First-principles data

Calculations on CrIrTe in Cmcm (+2.4% shear strain between [010] and [001]) with rVV10 yield a softest optical mode frequency at q = 0 (negative if unstable) of 71.37 cm-1. With rVV10, we obtain for TiMoCAs in P$\bar{6}$m2 (on the lattice of TiNbCAs) an electronic DOS in a window of about ±0.2 eV centered on the Fermi energy of 0.501 states/eV per atom. With BEEF-vdW, we obtain for PbSbO$_2$Br in Cmcm a calculated electronic band gap of 2.08 eV. Experimentally, PbSbO2Br (alloy, I4/mmm) has a band gap of 2.67 eV (UV/Vis diffuse reflectance). With DFT-r2SCAN, we obtain for NbGe in P213 a dimensionless electron–phonon coupling λ$_{el}$-ph of 0.395 and an average distance an electron travels between collisions at 300 K of 6.125 nm. Calculations on Y2BiO2 in I4/mmm with DFT-PBEsol yield an electronic DOS in a window of about ±0.2 eV centered on the Fermi energy of 0.118 states/eV per atom. Calculations on Zr3SeS5 in R3 with optPBE-vdW yield a V/N of 24.1 A^3/atom. Calculations on BaSrAgGe in R3m with DFT-r2SCAN yield a V/N of 39.3 A^3/atom. Calculations on Rb$_2$CsKAg$_4$Te$_4$ in C2/m with PBEsol+D3 yield a formation energy per atom of -0.59 eV per atom.